Simulation summary

## Al3PAs2 (space group Imm2)
PBEsol results
volume: 22.0 Å³ per atom

## tin (space group Pbam)
r2SCAN results
volume: 36.8 Å³ per atom
observed: Sn (I41/amd): volume = 27.05 Å³/atom (diffraction)

## α-nitrogen (space group Pa-3)
vdW-DF3-opt1 results
volume: 19.9 Å³ per atom

## NaAlTe2 (space group P-3m1)
r2SCAN results
volume: 27.0 Å³ per atom

## CsZn2BO3Cl2 (space group R32)
LDA results
volume: 21.7 Å³ per atom

## BaCdO2 (space group Pnma)
MACE-MPA-0 (machine-learned potential) results
volume: 17.8 Å³ per atom
observed: volume = 16.86 Å³/atom (diffraction)

## Hg2Zn3CdSe6 (space group P1)
Stillinger-Weber (force field) results
volume: 25.2 Å³ per atom

## rhombohedral indium monoselenide, under biaxial strain of -3% in the (0001) plane
HSE06+D3(BJ) results
volume: 27.0 Å³ per atom